Simulation summary

ZrSc2Zn2 (I4/mmm) by DFT-HSE06 → atomic volume 20.2 Å^3/atom
Pb5SrSi2Cl4 (C2/m) by DFT-r2SCAN → atomic volume 31.2 Å^3/atom
SrRb2Se2O8 (R-3m) by MS1 (remark: doubtful) → hole effective mass (harmonic mean over directions) 6.518 mₑ
Pt2Ta (Immm), 3 GPa by HSEsol → atomic volume 15.2 Å^3/atom [observed: Pt2Ta (Cmcm) at ambient pressure: volume = 15.90 Å³/atom (diffraction)]